At the PBE level, CuPb2Tl2O6 [I4/mmm] (at 7.5 GPa) shows a volume per atom of 14.4 Å3/atom.
At the PET-OMAD-S (machine-learned potential) level, Pd6Ge2Si [P-6] shows a lowest zone-center optical phonon frequency (negative if imaginary) of 51.39 1/cm.
According to MACE-MPA-0 (machine-learned potential), NiCo2Fe3 [Cmmm] (-1.5% uniaxial strain along [010]) (remark: doubtful: it relaxed to a cell whose proportions differ from the given one's by over 8%) has a volume per atom of 11.6 Å3/atom.
At the PBE+D3(BJ) level, InGa3Se3S [P3m1] (+1.6% biaxial strain in the (0001) plane) shows a total energy per atom referenced to zero strain of 3.686 meV atom⁻¹ and an average in-plane stress (σxx + σyy)/2 (tensile > 0) of 1.532 GPa.
According to rev-vdW-DF2, a free-standing 2D crystal of TiGePTe2 has a calculated band gap of 0.00 eV.
According to LDA, V4S7Se [R3m] has a calculated band gap of 0.00 eV.
At the PBE level, Si2N2O [Cmc21] (-1% biaxial strain in the (010) plane) shows a calculated band gap of 5.24 eV.
According to r2SCAN, AlGa5Sb6 [P3m1] (at 3 GPa) has a harmonic average of the effective mass of holes over crystal directions of 0.105 m_0.
According to PBEsol+U, VO2 [P4_2nm] (remark: not the ground state; doubtful: the cell isn't fully relaxed) has a magnetic moment of 0.00 Bohr magnetons per atom.
According to SevenNet-0 (machine-learned potential), TaZnO3 [Pm-3m] has a lowest zone-center optical phonon frequency (negative if imaginary) of -144.3 1/cm.
Measurements on TaNaO3 (Pnma) at ambient pressure find a volume of 12.54 Å³/atom (diffraction). According to PET-MAD-S 1.6+D3(BJ) (machine-learned potential), TaNaO3 [Pnma] (at 8 GPa) has a volume per atom of 11.0 Å3/atom.
At the PBE level, Ni2CoIrSi8 [P4mm] shows an electronic DOS in a window of about ±0.4 eV centered on the Fermi energy of 0.234 states/eV per atom.
At the MACE-MPA-0 (machine-learned potential) level, Co3Te4 [Fd-3m] shows a volume per atom of 21.1 Å3/atom.
According to PBE, HgCdAsI [R3m] (+2.25% biaxial strain in the (11-20) plane) has a unit-cell parameter a of 4.651 Å, a unit-cell parameter c of 23.76 Å, a density of 5.880 g/cm^3, a mean NN distance of 2.709 Å, a shortest I–neighbor distance in the first coordination shell of 3.057 Å and a strain along the (11-20) plane normal of -1.737 %.
At the PBE level, LaCuCoSn2 [P4/nmm] shows a magnetic moment of 0.00 Bohr magnetons per atom.
At the MACE-MPA-0 (machine-learned potential) level, VTi3O8 [Cmmm] (+2.4% biaxial strain in the (100) plane) shows a volume per atom of 11.0 Å3/atom.
At the PBE+D3(BJ) level, alpha-SnO [P4/nmm] (-0.8% biaxial strain in the (100) plane) (remark: without LO-TO splitting) shows a highest Γ-point phonon frequency of 452 1/cm.
According to r2SCAN+rVV10, Pb7S5Te2 [C2/m] has a harmonic average of the effective mass of holes over crystal directions of 0.160 m_0.
At the PBE level, ZnCoTe2 [P3m1] shows a calculated band gap of 0.00 eV.
According to rev-vdW-DF2, In2SbBr [P-6m2] has a density of 5.260 g/cm^3, a mean NN distance of 2.901 Å, a unit-cell parameter a of 3.864 Å, a unit-cell parameter c of 21.06 Å and a mean distance between the In site and its first-shell neighbors of 2.914 Å.
According to PBEsol, Ba3B2As4 [P2_12_12_1] (-2% biaxial strain in the (010) plane) has a unit-cell parameter a of 4.671 Å, a unit cell dimension b of 13.70 Å, a unit-cell parameter c of 16.55 Å, a density of 4.600 g/cm^3, a mean NN distance of 2.294 Å and a shortest As–neighbor distance in the first coordination shell of 1.862 Å.
According to PBEsol, InBNP [P3m1] (-2.4% biaxial strain in the (0001) plane) has a strain along the (0001) plane normal of 0.733 %.
According to r2SCAN, ScInO3 [R3c] (at 12 GPa) has an electron band mass of 0.42 m_0.
At the PBE level, Cu2SeSO8 [Amm2] (-3% biaxial strain in the (001) plane) shows a magnetic moment of 0.17 Bohr magnetons per atom.
According to optB88-vdW, Ge3BrI5 [P3m1] has a heat of formation of -0.76 eV per atom.
According to PBEsol, MoGeSi [I4mm] (+0.75% uniaxial strain along [001]) has a volume per atom of 14.1 Å3/atom.
According to MACE-MPA-0 (machine-learned potential), TaPd3 [I4/mmm] (on the lattice of Pd3Cu) has a Hill shear modulus of 118.5 GPa, a Hill Young's modulus EH of 315.9 GPa, an elastic tensor component C11 of 412.1 GPa, an elastic tensor component C12 of 288.9 GPa, an elastic tensor component C13 of 250.8 GPa and an elastic tensor component C33 of 419.7 GPa.
According to LDA, InB5N3P3 [Amm2] has a harmonic average of the effective mass of holes over crystal directions of 0.102 m_0.
At the r2SCAN+D3(BJ)-ATM level, Nb4CN3 [P-6m2] shows a volume per atom of 11.0 Å3/atom.
Experiment gives Mg (P63/mmc) a volume of 23.79 Å³/atom (diffraction). At the r2SCAN level, hcp Mg [P6_3/mmc] shows a volume per atom of 22.4 Å3/atom.
At the PBEsol level, Ti2Zr3HfN6 [P-3m1] shows a heat of formation of -1.93 eV per atom.
At the WC level, a sheet of Nb3WS4Se4 (+1% uniaxial strain in its plane, at right angles to a shortest lattice vector) (remark: doubtful) shows an E_vac − EF of 5.60 eV.